Computed values

monoclinic AsSe₂ [C2/m], at 4 GPa / r2SCAN+D3(BJ) / a-axis lattice constant: 14.51 Å / unit cell dimension b: 3.775 Å / lattice constant c: 5.433 Å / crystal density: 5.697 g/cm^3 / mean nearest-neighbour distance: 2.372 Å / shortest Se–neighbor distance in the first coordination shell: 2.366 Å
monoclinic ordered Hf₀.₂₅Zr₀.₇₅Se₃ [Cm], +1.5% axial strain in the [010] direction / rVV10 (remark: doubtful: the gap is so narrow that the bands may be inverted) / conduction-band effective mass: 0.32 m0
tetragonal TiMoRu₂ [P4/mmm], under biaxial strain of -1.6% in the (100) plane / r2SCAN meta-GGA / ⟨vF⟩: 4.411 10⁵ m/s / strain energy per atom: 11.58 meV atom⁻¹ / average in-plane stress (tensile positive): -7.676 GPa
monoclinic TaWRh₄Ni₂ [C2] / r2SCAN meta-GGA / volume: 13.5 Å^3/atom
KO [Cmce], +1.5% uniaxial strain along [100] / DFT (PBEsol) / volume: 18.7 Å^3/atom [measured: unstrained KO (Cmce): volume = 19.10 Å³/atom (diffraction)]
tetragonal Sc₃TiPd₄ [I4/mmm], under biaxial strain of -1% in the (001) plane / rMS-RPBEl / density of states N(E) averaged over approximately EF ± 0.2 eV: 0.831 states/eV per atom
cubic VAu [Pm-3m] / DFT (PBEsol) (remark: doubtful) / density of states N(E) averaged over approximately EF ± 0.2 eV: 0.967 states/eV per atom
Mo4W5 [P-3m1] / MS-B86bl / volume: 15.7 Å^3/atom
C10H8N2S2 [P21/c], at 1.5 GPa / r2SCAN+D3(BJ) (remark: doubtful: the cell isn't fully relaxed) / direction-averaged hole mass mh (harmonic mean): 1.099 m0
orthorhombic ordered Cd₀.₅Zn₀.₅Te [Amm2] / OFR2 / reflectivity at 589 nm: 39.13 % / n(589 nm): 4.131 / imaginary part of the refractive index at 589 nm: 0.905 / n(193 nm): 1.359 / imaginary part of the refractive index at 193 nm: 2.140
hexagonal CsNiBr₃ [P6₃/mmc] / r2SCAN meta-GGA / maximum local spin moment: 1.524 μ_B
cubic WIrCoCu [F-43m] / r2SCAN meta-GGA / ⟨vF⟩: 3.108 10⁵ m/s / spin polarization around the Fermi energy: 63.99 %
Ta4AlW5 [P4/mmm], +1.2% biaxial strain in the (100) plane / EAM (force field) / volume: 17.0 Å^3/atom
monoclinic BiBr₂I [C2/m] / rev-vdW-DF2 / K0: 12 GPa
trigonal IrAgCu₂Al₄ [P3m1] / rSCAN / density of states N(E) averaged over approximately EF ± 0.2 eV: 0.221 states/eV per atom
rhombohedral Hg₆S₃Se₂Te [R3m] / MACE-MPA-0 (machine-learned potential) / K0: 41 GPa